Al2 Ga1 N5 Tl2 (I-4m2); r2SCAN0; computed E_g^dir: 1.534 eV
Sb2STe2 (Cm), at 3 GPa; r2SCAN+D3(BJ); computed E_g^dir: 0.417 eV
Ge3 N8 Si3 (R3), -1.5% uniaxial strain along [0001]; evGW@r2SCAN; computed E_g^dir: 5.671 eV
C6H8N10O10 (P-1), +0.5% biaxial strain in the (001) plane; DD-PBE0; computed E_g^dir: 5.115 eV
C8H6Se2 (P21/c); B1WC; computed E_g^dir: 3.510 eV
Bi1 Li5 O5 (C2/m); SCAN; computed E_g^dir: 2.664 eV
C5H6N2O5 (P-1), at 4 GPa; GW (G0W0@r2SCAN); computed E_g^dir: 4.875 eV
Nb1 O7 Y3 (Pnma), on the lattice of La3NbO7; HSE06 hybrid DFT; computed E_g^dir: 4.378 eV
Hf1 Pt1 S6 Sn1 (P3m1); HSE06+D3(BJ); computed E_g^dir: 2.280 eV
CsAuHgO2 (Cmme); MGGAC; computed E_g^dir: 1.427 eV
beta-NaFeO2-type magnesium silicon nitride, -0.8% uniaxial strain along [001]; HSE06 hybrid DFT; computed E_g^dir: 6.096 eV; hole effective mass m_h* harmonically averaged over directions: 1.307 m0; elastic strain energy: 0.661 meV per atom; uniaxial stress σ (positive in tension): -2.367 GPa [measured: MgSiN2 (Pna21): smallest direct gap 6.35 eV (film, optical transmittance)]
dimercury diiodide (HgI) (I4/mmm); evGW@r2SCAN; computed E_g^dir: 3.497 eV
Al1 Cs2 F1 H4 (P4/mmm); r2SCAN+D3(BJ); computed E_g^dir: 2.910 eV
wolframite-type MgWO4 (P2/c), +0.75% uniaxial strain along [100]; PBE0@PBE; computed E_g^dir: 5.940 eV [measured: unstrained MgWO4 (wolframite, monoclinic, P2/c): band gap 4.06 eV]
Au5 La1 S4 (P-1); HSE06 hybrid DFT; computed E_g^dir: 1.796 eV
C6H5ClN2O2 (Pc), at 1 GPa; revPBE0; computed E_g^dir: 3.141 eV
K2NaGeOF5 (I4mm); r2SCAN meta-GGA; computed E_g^dir: 4.178 eV
chalcopyrite zinc tin diarsenide, -1.5% biaxial strain in the (001) plane; HSEsol; computed E_g^dir: 0.610 eV [measured: unstrained ZnSnAs2 (I-42d): band gap 0.7 eV]
carbonyl sulphide (COS) (R3m), at 3 GPa; DD-r2SCANH; computed E_g^dir: 7.596 eV
WO3 (P-421m), +1% biaxial strain in the (110) plane; HSE06 hybrid DFT; computed E_g^dir: 2.413 eV; elastic strain energy: 1.820 meV per atom; ⟨σ_∥⟩ (tension positive): 2.388 GPa [measured: unstrained WO3 (P21/c): smallest direct gap 3.5 eV (direct optical gap, photoelectrochemical)]
Ag1 Cu1 Hg1 S4 Si1 (I-4); r2SCAN meta-GGA; computed E_g^dir: 0.611 eV
carbon bisulfide (CS2) (Pa-3), +0.8% biaxial strain in the (001) plane; SOGGA11-X; computed E_g^dir: 6.189 eV
Ba1 Cs2 Pb2 Te4 (C2/m), +2.4% shear strain between [001] and [010]; evGW0@r2SCAN; computed E_g^dir: 1.632 eV
O6 Sb2 Sn1 (C2/c); M06-SX; computed E_g^dir: 0.631 eV
strontium acetylide-II; HSE06 hybrid DFT; computed E_g^dir: 3.828 eV
Cd1 Cs1 Lu1 Se3 (Cmcm), on the lattice of CsLuCdTe3; HSE06@PBE; computed E_g^dir: 2.677 eV
Cl2 Nb1 P2 Tl3 (Fmm2); MS2; computed E_g^dir: 1.236 eV
Au1 Br3 Fr4 (Cmmm); r2SCAN meta-GGA; computed E_g^dir: 3.621 eV
C8H8OS2 (P-1), +1.5% biaxial strain in the (001) plane, other dimensions held; GW (G0W0@r2SCAN); computed E_g^dir: 4.128 eV
C2 F3 N1 (Cmc21), at 3 GPa; rVV10; computed E_g^dir: 6.591 eV
In6 S3 Se2 Te1 (P3m1), -1% uniaxial strain along [11-20]; revPBE0 (remark: doubtful); computed E_g^dir: 1.326 eV
Au2 Ge1 O4 Sr1 (I222); revPBE0; computed E_g^dir: 2.966 eV